{"compound": "AcPd3", "space_group": "Pm-3m", "method": "r2SCAN, harmonic", "lowest Γ-point optical phonon frequency (r2SCAN, negative if imaginary) [cm⁻¹]": 75, "highest q = 0 phonon frequency from the analytic part of the r2SCAN dynamical matrix [cm⁻¹]": 137, "lowest wavenumber of the cell-doubling phonons calculated with r2SCAN (negative if imaginary) [cm⁻¹]": 54, "softest unstable phonon frequency calculated with the r2SCAN functional (negative, or 0 if there is none) [cm⁻¹]": 0, "highest lattice vibrational frequency from the r2SCAN meta-GGA [cm⁻¹]": 145, "mode-averaged phonon frequency ω_avg from the r2SCAN meta-GGA [cm⁻¹]": 96}
{"compound": "Os4AlSi3", "space_group": "Im-3m, #229", "method": "r2SCAN, harmonic", "lowest Γ-point optical phonon frequency (r2SCAN, negative if imaginary) [cm⁻¹]": -97, "highest q = 0 phonon frequency from the analytic part of the r2SCAN dynamical matrix [cm⁻¹]": 371, "lowest wavenumber of the cell-doubling phonons calculated with r2SCAN (negative if imaginary) [cm⁻¹]": 61, "softest unstable phonon frequency calculated with the r2SCAN functional (negative, or 0 if there is none) [cm⁻¹]": -97, "highest lattice vibrational frequency from the r2SCAN meta-GGA [cm⁻¹]": 449}
{"compound": "K2TaSbO6", "space_group": "Fm-3m", "system": "element: Sb", "method": "r2SCAN, harmonic", "lowest Γ-point optical phonon frequency (r2SCAN, negative if imaginary) [cm⁻¹]": 155, "highest q = 0 phonon frequency from the analytic part of the r2SCAN dynamical matrix [cm⁻¹]": 887, "lowest wavenumber of the cell-doubling phonons calculated with r2SCAN (negative if imaginary) [cm⁻¹]": 106, "softest unstable phonon frequency calculated with the r2SCAN functional (negative, or 0 if there is none) [cm⁻¹]": 0, "highest lattice vibrational frequency from the r2SCAN meta-GGA [cm⁻¹]": 887, "mode-averaged phonon frequency ω_avg from the r2SCAN meta-GGA [cm⁻¹]": 341}
{"compound": "ScRu2Sb", "space_group": "Fm-3m, #225", "system": "element: Sb", "method": "r2SCAN, harmonic", "lowest Γ-point optical phonon frequency (r2SCAN, negative if imaginary) [cm⁻¹]": 185, "highest q = 0 phonon frequency from the analytic part of the r2SCAN dynamical matrix [cm⁻¹]": 264, "lowest wavenumber of the cell-doubling phonons calculated with r2SCAN (negative if imaginary) [cm⁻¹]": 130, "softest unstable phonon frequency calculated with the r2SCAN functional (negative, or 0 if there is none) [cm⁻¹]": 0, "highest lattice vibrational frequency from the r2SCAN meta-GGA [cm⁻¹]": 314, "mode-averaged phonon frequency ω_avg from the r2SCAN meta-GGA [cm⁻¹]": 192}
{"compound": "LaAu3In4", "space_group": "P4/mmm, #123", "system": "element: La", "method": "r2SCAN, harmonic", "lowest Γ-point optical phonon frequency (r2SCAN, negative if imaginary) [cm⁻¹]": 32, "highest q = 0 phonon frequency from the analytic part of the r2SCAN dynamical matrix [cm⁻¹]": 156, "lowest wavenumber of the cell-doubling phonons calculated with r2SCAN (negative if imaginary) [cm⁻¹]": 21, "softest unstable phonon frequency calculated with the r2SCAN functional (negative, or 0 if there is none) [cm⁻¹]": 0, "highest lattice vibrational frequency from the r2SCAN meta-GGA [cm⁻¹]": 176, "mode-averaged phonon frequency ω_avg from the r2SCAN meta-GGA [cm⁻¹]": 94}
{"compound": "MgPo (magnesium polonide)", "space_group": "P63mc, #186", "method": "r2SCAN, harmonic", "lowest Γ-point optical phonon frequency (r2SCAN, negative if imaginary) [cm⁻¹]": 29, "highest q = 0 phonon frequency from the analytic part of the r2SCAN dynamical matrix [cm⁻¹]": 248, "lowest wavenumber of the cell-doubling phonons calculated with r2SCAN (negative if imaginary) [cm⁻¹]": 24, "softest unstable phonon frequency calculated with the r2SCAN functional (negative, or 0 if there is none) [cm⁻¹]": 0, "highest phonon frequency calculated with r²SCAN [cm⁻¹]": 261, "mode-averaged phonon frequency ω_avg from the r2SCAN meta-GGA [cm⁻¹]": 138}
{"compound": "Zr2ReTc3", "space_group": "R-3m, #166", "method": "r2SCAN, harmonic", "lowest Γ-point optical phonon frequency (r2SCAN, negative if imaginary) [cm⁻¹]": 117, "highest q = 0 phonon frequency from the analytic part of the r2SCAN dynamical matrix [cm⁻¹]": 294, "lowest wavenumber of the cell-doubling phonons calculated with r2SCAN (negative if imaginary) [cm⁻¹]": 67, "softest unstable phonon frequency calculated with the r2SCAN functional (negative, or 0 if there is none) [cm⁻¹]": 0, "highest lattice vibrational frequency from the r2SCAN meta-GGA [cm⁻¹]": 294, "mode-averaged phonon frequency ω_avg from the r2SCAN meta-GGA [cm⁻¹]": 149}
{"compound": "Sr2Pb", "space_group": "P63/mmc", "method": "r2SCAN, harmonic", "lowest Γ-point optical phonon frequency (r2SCAN, negative if imaginary) [cm⁻¹]": 40, "highest q = 0 phonon frequency from the analytic part of the r2SCAN dynamical matrix [cm⁻¹]": 139, "lowest wavenumber of the cell-doubling phonons calculated with r2SCAN (negative if imaginary) [cm⁻¹]": -38, "softest unstable phonon frequency calculated with the r2SCAN functional (negative, or 0 if there is none) [cm⁻¹]": -38, "highest lattice vibrational frequency from the r2SCAN meta-GGA [cm⁻¹]": 154}
{"compound": "Ge3Br4Cl2", "space_group": "P-1, #2", "method": "r2SCAN+rVV10, harmonic", "lowest Γ-point optical phonon frequency (r2SCAN, negative if imaginary) [cm⁻¹]": 30, "highest q = 0 phonon frequency from the analytic part of the r2SCAN dynamical matrix [cm⁻¹]": 253, "lowest wavenumber of the cell-doubling phonons calculated with r2SCAN (negative if imaginary) [cm⁻¹]": -30, "softest unstable phonon frequency calculated with the r2SCAN functional (negative, or 0 if there is none) [cm⁻¹]": -30, "highest lattice vibrational frequency from the r2SCAN meta-GGA [cm⁻¹]": 277}
{"compound": "LuRh2Ge2", "space_group": "I4/mmm, #139", "system": "element: Lu", "method": "r2SCAN, harmonic", "lowest Γ-point optical phonon frequency (r2SCAN, negative if imaginary) [cm⁻¹]": 85, "highest q = 0 phonon frequency from the analytic part of the r2SCAN dynamical matrix [cm⁻¹]": 293, "lowest wavenumber of the cell-doubling phonons calculated with r2SCAN (negative if imaginary) [cm⁻¹]": 60, "softest unstable phonon frequency calculated with the r2SCAN functional (negative, or 0 if there is none) [cm⁻¹]": 0, "highest lattice vibrational frequency from the r2SCAN meta-GGA [cm⁻¹]": 298, "mode-averaged phonon frequency ω_avg from the r2SCAN meta-GGA [cm⁻¹]": 163}
{"compound": "Heusler Pd2HfAl", "method": "r2SCAN, harmonic", "lowest Γ-point optical phonon frequency (r2SCAN, negative if imaginary) [cm⁻¹]": 74, "highest q = 0 phonon frequency from the analytic part of the r2SCAN dynamical matrix [cm⁻¹]": 238, "lowest wavenumber of the cell-doubling phonons calculated with r2SCAN (negative if imaginary) [cm⁻¹]": 36, "softest unstable phonon frequency calculated with the r2SCAN functional (negative, or 0 if there is none) [cm⁻¹]": 0, "highest lattice vibrational frequency from the r2SCAN meta-GGA [cm⁻¹]": 266, "mode-averaged phonon frequency ω_avg from the r2SCAN meta-GGA [cm⁻¹]": 134}
{"compound": "LiMgHg2", "space_group": "P4/mmm, #123", "method": "r2SCAN, harmonic", "lowest Γ-point optical phonon frequency (r2SCAN, negative if imaginary) [cm⁻¹]": 49, "highest q = 0 phonon frequency from the analytic part of the r2SCAN dynamical matrix [cm⁻¹]": 280, "lowest wavenumber of the cell-doubling phonons calculated with r2SCAN (negative if imaginary) [cm⁻¹]": 30, "softest unstable phonon frequency calculated with the r2SCAN functional (negative, or 0 if there is none) [cm⁻¹]": 0, "highest lattice vibrational frequency from the r2SCAN meta-GGA [cm⁻¹]": 303, "mode-averaged phonon frequency ω_avg from the r2SCAN meta-GGA [cm⁻¹]": 143}
{"compound": "L21 Rh2CuSn", "system": "element: Sn", "method": "r2SCAN, harmonic", "lowest Γ-point optical phonon frequency (r2SCAN, negative if imaginary) [cm⁻¹]": 171, "highest q = 0 phonon frequency from the analytic part of the r2SCAN dynamical matrix [cm⁻¹]": 210, "lowest wavenumber of the cell-doubling phonons calculated with r2SCAN (negative if imaginary) [cm⁻¹]": 79, "softest unstable phonon frequency calculated with the r2SCAN functional (negative, or 0 if there is none) [cm⁻¹]": 0, "highest lattice vibrational frequency from the r2SCAN meta-GGA [cm⁻¹]": 238, "mode-averaged phonon frequency ω_avg from the r2SCAN meta-GGA [cm⁻¹]": 158}
{"compound": "Li2ZrN2 (lithium zirconium nitride)", "space_group": "P-3m1, #164", "method": "r2SCAN, harmonic", "lowest Γ-point optical phonon frequency (r2SCAN, negative if imaginary) [cm⁻¹]": 200, "highest q = 0 phonon frequency from the analytic part of the r2SCAN dynamical matrix [cm⁻¹]": 639, "lowest wavenumber of the cell-doubling phonons calculated with r2SCAN (negative if imaginary) [cm⁻¹]": 89, "softest unstable phonon frequency calculated with the r2SCAN functional (negative, or 0 if there is none) [cm⁻¹]": 0, "highest lattice vibrational frequency from the r2SCAN meta-GGA [cm⁻¹]": 703, "mode-averaged phonon frequency ω_avg from the r2SCAN meta-GGA [cm⁻¹]": 416}
{"compound": "NbTc", "space_group": "Pm-3m", "method": "r2SCAN, harmonic", "lowest Γ-point optical phonon frequency (r2SCAN, negative if imaginary) [cm⁻¹]": 201, "highest q = 0 phonon frequency from the analytic part of the r2SCAN dynamical matrix [cm⁻¹]": 201, "lowest wavenumber of the cell-doubling phonons calculated with r2SCAN (negative if imaginary) [cm⁻¹]": 136, "softest unstable phonon frequency calculated with the r2SCAN functional (negative, or 0 if there is none) [cm⁻¹]": 0, "highest lattice vibrational frequency from the r2SCAN meta-GGA [cm⁻¹]": 288, "mode-averaged phonon frequency ω_avg from the r2SCAN meta-GGA [cm⁻¹]": 195}
{"compound": "delafossite cuprous aluminate", "space_group": "R-3m, #166", "method": "r2SCAN, harmonic", "lowest Γ-point optical phonon frequency (r2SCAN, negative if imaginary) [cm⁻¹]": 158, "highest q = 0 phonon frequency from the analytic part of the r2SCAN dynamical matrix [cm⁻¹]": 773, "lowest wavenumber of the cell-doubling phonons calculated with r2SCAN (negative if imaginary) [cm⁻¹]": 77, "softest unstable phonon frequency calculated with the r2SCAN functional (negative, or 0 if there is none) [cm⁻¹]": 0, "highest lattice vibrational frequency from the r2SCAN meta-GGA [cm⁻¹]": 881, "mode-averaged phonon frequency ω_avg from the r2SCAN meta-GGA [cm⁻¹]": 420, "measured": "highest zone-centre phonon 773 cm⁻¹ (delafossite 3R, powder, 300 K, Raman spectroscopy)"}
{"compound": "Cs2SrI4", "space_group": "I4/mmm, #139", "method": "r2SCAN+rVV10, harmonic", "lowest Γ-point optical phonon frequency (r2SCAN, negative if imaginary) [cm⁻¹]": 37, "highest q = 0 phonon frequency from the analytic part of the r2SCAN dynamical matrix [cm⁻¹]": 100, "lowest wavenumber of the cell-doubling phonons calculated with r2SCAN (negative if imaginary) [cm⁻¹]": -6, "highest lattice vibrational frequency from the r2SCAN meta-GGA [cm⁻¹]": 119}
{"compound": "GdNiO3 (gadolinium nickelate)", "space_group": "R-3c, #167", "method": "r2SCAN, harmonic", "lowest Γ-point optical phonon frequency (r2SCAN, negative if imaginary) [cm⁻¹]": -176, "highest q = 0 phonon frequency from the analytic part of the r2SCAN dynamical matrix [cm⁻¹]": 609, "lowest wavenumber of the cell-doubling phonons calculated with r2SCAN (negative if imaginary) [cm⁻¹]": 55, "softest unstable phonon frequency calculated with the r2SCAN functional (negative, or 0 if there is none) [cm⁻¹]": -176, "highest lattice vibrational frequency from the r2SCAN meta-GGA [cm⁻¹]": 622}
{"compound": "LiTl2GaF6", "space_group": "Fm-3m, #225", "system": "element: Li", "method": "r2SCAN, harmonic", "lowest Γ-point optical phonon frequency (r2SCAN, negative if imaginary) [cm⁻¹]": 62, "highest q = 0 phonon frequency from the analytic part of the r2SCAN dynamical matrix [cm⁻¹]": 496, "lowest wavenumber of the cell-doubling phonons calculated with r2SCAN (negative if imaginary) [cm⁻¹]": 17, "highest lattice vibrational frequency from the r2SCAN meta-GGA [cm⁻¹]": 496}
{"compound": "K2NbO3(OH)", "space_group": "Pc, #7", "method": "r2SCAN, harmonic", "lowest Γ-point optical phonon frequency (r2SCAN, negative if imaginary) [cm⁻¹]": 35, "highest q = 0 phonon frequency from the analytic part of the r2SCAN dynamical matrix [cm⁻¹]": 3762, "lowest wavenumber of the cell-doubling phonons calculated with r2SCAN (negative if imaginary) [cm⁻¹]": 23, "softest unstable phonon frequency calculated with the r2SCAN functional (negative, or 0 if there is none) [cm⁻¹]": 0, "highest lattice vibrational frequency from the r2SCAN meta-GGA [cm⁻¹]": 3762, "mode-averaged phonon frequency ω_avg from the r2SCAN meta-GGA [cm⁻¹]": 462}
{"compound": "Hf2CoCuSn2", "space_group": "P-4m2, #115", "system": "element: Sn", "method": "r2SCAN, harmonic", "lowest Γ-point optical phonon frequency (r2SCAN, negative if imaginary) [cm⁻¹]": 86, "highest q = 0 phonon frequency from the analytic part of the r2SCAN dynamical matrix [cm⁻¹]": 253, "lowest wavenumber of the cell-doubling phonons calculated with r2SCAN (negative if imaginary) [cm⁻¹]": 63, "softest unstable phonon frequency calculated with the r2SCAN functional (negative, or 0 if there is none) [cm⁻¹]": 0, "highest lattice vibrational frequency from the r2SCAN meta-GGA [cm⁻¹]": 277, "mode-averaged phonon frequency ω_avg from the r2SCAN meta-GGA [cm⁻¹]": 160}
{"compound": "NaAuSe", "space_group": "Pnma, #62", "system": "element: Na", "method": "r2SCAN+rVV10, harmonic", "lowest Γ-point optical phonon frequency (r2SCAN, negative if imaginary) [cm⁻¹]": 26, "highest q = 0 phonon frequency from the analytic part of the r2SCAN dynamical matrix [cm⁻¹]": 235, "lowest wavenumber of the cell-doubling phonons calculated with r2SCAN (negative if imaginary) [cm⁻¹]": 20, "softest unstable phonon frequency calculated with the r2SCAN functional (negative, or 0 if there is none) [cm⁻¹]": 0, "highest lattice vibrational frequency from the r2SCAN meta-GGA [cm⁻¹]": 245, "mode-averaged phonon frequency ω_avg from the r2SCAN meta-GGA [cm⁻¹]": 114}
{"compound": "LiCa3AsO6", "space_group": "R-3c, #167", "system": "element: Ca", "method": "r2SCAN, harmonic", "lowest Γ-point optical phonon frequency (r2SCAN, negative if imaginary) [cm⁻¹]": 165, "highest q = 0 phonon frequency from the analytic part of the r2SCAN dynamical matrix [cm⁻¹]": 703, "lowest wavenumber of the cell-doubling phonons calculated with r2SCAN (negative if imaginary) [cm⁻¹]": 105, "softest unstable phonon frequency calculated with the r2SCAN functional (negative, or 0 if there is none) [cm⁻¹]": 0, "highest lattice vibrational frequency from the r2SCAN meta-GGA [cm⁻¹]": 711, "mode-averaged phonon frequency ω_avg from the r2SCAN meta-GGA [cm⁻¹]": 355}
{"compound": "BaAc2PdO5", "space_group": "P4/mbm, #127", "system": "element: Ba", "method": "r2SCAN, harmonic", "lowest Γ-point optical phonon frequency (r2SCAN, negative if imaginary) [cm⁻¹]": 57, "highest q = 0 phonon frequency from the analytic part of the r2SCAN dynamical matrix [cm⁻¹]": 641, "lowest wavenumber of the cell-doubling phonons calculated with r2SCAN (negative if imaginary) [cm⁻¹]": 24, "softest unstable phonon frequency calculated with the r2SCAN functional (negative, or 0 if there is none) [cm⁻¹]": 0, "highest lattice vibrational frequency from the r2SCAN meta-GGA [cm⁻¹]": 642, "mode-averaged phonon frequency ω_avg from the r2SCAN meta-GGA [cm⁻¹]": 243}